With HSE06@PBE, we obtain for Cd7HgS8 [Cm] (+2% biaxial strain in the (010) plane) a theoretical smallest direct gap of 1.716 eV.

Calculations on Li8S3O [Pm-3m] (+1.5% biaxial strain in the (001) plane) with PBE yield a theoretical smallest direct gap of 2.954 eV.

In the lab, LiCl (rock-salt, Fm-3m) shows a band gap of 9.5 eV (approximate). Calculations on wurtzite lithium chloride with RPBE yield a theoretical smallest direct gap of 6.065 eV.

With GW (G0W0 from PBEsol), we obtain for YAl3O6 [R3] a theoretical smallest direct gap of 7.101 eV.

Measurements on Al0.5Ga1.5O3 (alloy, monoclinic beta, C2/m) find a band gap of 5.15 eV (film, XPS energy loss onset). Calculations on AlGa3O6 [Cm] with revPBE yield a theoretical smallest direct gap of 2.748 eV.

Calculations on BeCdSi2P4 [I-4] (at 8 GPa) with HSE06@PBE yield a theoretical smallest direct gap of 1.940 eV.

With HSE06, we obtain for Ca2OsH6 [Fm-3m] (+2% biaxial strain in the (110) plane) a theoretical smallest direct gap of 3.992 eV.

Calculations on a 2D slab of MoS3 (molybdenum trisulfide) (+0.5% biaxial strain in its plane) with HSE06 yield a theoretical smallest direct gap of 1.428 eV.

Calculations on Al4P2AsSb [Pmm2] (at 6 GPa) with PBE+D3 yield a theoretical smallest direct gap of 0.580 eV.

Calculations on a 2D slab of Bi3SbTe6 with rSCAN yield a theoretical smallest direct gap of 1.303 eV.

With PBE0+D3(BJ)-ATM, we obtain for AlGaV2Se8 [C2] (+1.5% biaxial strain in the (001) plane) a theoretical smallest direct gap of 1.634 eV.

Experimentally, Mg0.25Zn0.75O (alloy, wurtzite, P63mc) has a band gap of 3.8 eV (film, 300 K, optical absorption). Calculations on ordered Mg0.25Zn0.75O [Pmm2] (at 5 GPa) with HSE06@PBE yield a theoretical smallest direct gap of 3.104 eV.

With rVV10+U, we obtain for Mg3CdZn4O8 [Pm] a theoretical smallest direct gap of 1.443 eV.

In experiments on unstrained ZnTiO3 (R-3), the band gap is 3.06 eV. Calculations on ilmenite-type zinc metatitanate [R-3] (+2.4% uniaxial strain along [11-20]) with PBE yield a theoretical smallest direct gap of 3.044 eV.

With PBE, we obtain for MgCdGe2O6 [R3] a theoretical smallest direct gap of 2.402 eV.

Calculations on GaB3N2P2 [P-6m2] (on the lattice of AlB3N2P2) with HSE03 yield a theoretical smallest direct gap of 0.943 eV.

With TPSS, we obtain for LaYAl2O6 [Imm2] (+3.6% shear strain between [001] and [100]) a theoretical smallest direct gap of 4.308 eV.

Calculations on AgInSeS [I212121] (+1% biaxial strain in the (010) plane) with PBE (remark: doubtful: the gap is so narrow that the bands may be crossed or inverted) yield a theoretical smallest direct gap of 0.131 eV.

Calculations on ZrPtS4 [P2/m] with rev-vdW-DF2 yield a theoretical smallest direct gap of 0.816 eV.

Calculations on Si2P2O [Cmc21] (+2% biaxial strain in the (001) plane) with HSE06 yield a theoretical smallest direct gap of 2.701 eV.

Calculations on BaSrMg4Bi4 [P-3m1] with PBE+D3 yield a theoretical smallest direct gap of 0.360 eV.

Calculations on PbFe2TiO6 [R3] with PBE0 yield a theoretical smallest direct gap of 3.291 eV and a largest spin moment on one atom of 4.130 μB.

Calculations on SnSi5 [P3m1] with LDA (remark: doubtful: the gap is so narrow that the bands may be crossed or inverted) yield a theoretical smallest direct gap of 0.564 eV.

Calculations on PbFCl-type yttrium oxychloride (+2.25% shear strain between [001] and [100]) with PBEsol yield a theoretical smallest direct gap of 5.143 eV.